{"compound": "tribromoborane", "space_group": "P63/m, no. 176", "system": "at 1 GPa", "expt.": "BBr3 (P63/m) at ambient pressure: volume = 30.65 Å³/atom (diffraction)", "method": "PBEsol+D3", "volume [Å³/atom]": 26.0}
{"compound": "gallium(II) sulfide", "space_group": "R-3m, no. 166", "system": "-1% uniaxial strain along [0001]", "expt.": "GaS (3-layer polytype, R-3m): band gap = 2.55 eV (film, room-temperature photoluminescence)", "method": "evGW@r2SCAN", "calculated band gap [eV]": 2.79}